Simulation summary

Compound	Symmetry	System	Method	Remark	Result	observed
alpha-Al3Y	-	-	DFT-PBEsol	-	phonon-limited resistivity at 300 K 17.9 μΩ cm	-
ilmenite-type ZnSiO3	R-3	at 2.5 GPa	PET-OMat-S (machine-learned potential)	-	volume 9.2 Å³ per atom	ZnSiO3 (C2/c) at ambient pressure: volume = 11.05 Å³/atom (diffraction)
Sc2InGaN4	P2/m	-	DFT-HSE06	-	computed band gap 2.79 eV	-
Bi2Ga4AsSb	P3m1, #156	-	DFT-HSE06	-	volume 28.9 Å³ per atom	-
SnCuY3Se7	P6_3, #173	in the unit cell of La3CuSnSe7	DD-RSH-CAM	-	computed band gap 2.48 eV	-
Ga7As5Sb2	I-4m2, #119	-	vdW-DF3-opt1	doubtful: it includes the strain energy of another functional's geometry	formation energy -0.23 eV per atom	-
Tl2Zn	I4/mcm, #140	-	v2-sregTM	-	computed band gap 0.00 eV	-
GaAlTe3	Cmc2_1, #36	-	BEEF-vdW	doubtful	electron effective mass 0.30 electron masses	-
WSi	P2_13, #198	-	OFR2	doubtful: it includes the strain energy of another functional's geometry	formation energy -0.16 eV per atom	-
PtNbSi2	P4/nmm, #129	-	optB86b-vdW	-	computed band gap 0.00 eV	-
CuSc3O6	P-1, #2	-1.5% (010) biaxial strain	DFT-PBEsol	-	energy relative to the unstrained cell 5.283 meV/atom; mean in-plane stress, positive in tension -5.385 GPa	-
ScO2	C2/m, #12	uniaxial [100] strain of +1.5%	r2SCAN0	-	computed band gap 6.34 eV	-
macedonite (TiPbO3)	-	uniaxial [100] strain of -1.2%	DFT-PBEsol	-	energy relative to the unstrained cell 0.567 meV/atom; uniaxial stress, positive in tension -1.272 GPa	-
Sn2CuNiCo	P3m1, #156	+2% (11-20) biaxial strain	HISS	-	computed band gap 0.00 eV	-
MgFePt2	P4/mmm	-0.5% biaxial strain in the (001) plane	rVV10	-	magnetic moment 0.86 μB per atom	-
Zn3Au4Zr	P4/mmm, #123	-	r2SCAN+SOC	-	formation energy -0.34 eV per atom	-
Fe6BSiGe	P-6, #174	-	r2SCAN-L	doubtful: it includes the strain energy of another functional's geometry	formation energy -0.21 eV per atom	-
Cd3MgS3Se	Cm, #8	-	PET-OMAD-S (machine-learned potential)	-	formation energy -0.80 eV per atom	-
AlMgAu6	Fm-3m, #225	-	DFT-r2SCAN	-	volume 17.0 Å³ per atom	-
SrH2PbO2BrCl	Cm	+3% uniaxial strain along [100], other dimensions held	DFT-r2SCAN	-	computed smallest direct gap 3.742 eV	-
LuSi2NbO8	I-4m2, #119	-	DFT (LDA)	-	formation energy -3.25 eV per atom	-
GeSi3	P-6m2, #187	-	GFN1-xTB (tight binding)	-	volume 22.6 Å³ per atom	-
AlZn3Sc4	R-3m, #166	-	DFT-HSE06	doubtful: it includes the strain energy of another functional's geometry	formation energy -0.43 eV per atom	-
Ag3CuIn2	Pm	-	vdW-DF3-opt2	-	computed band gap 0.00 eV	-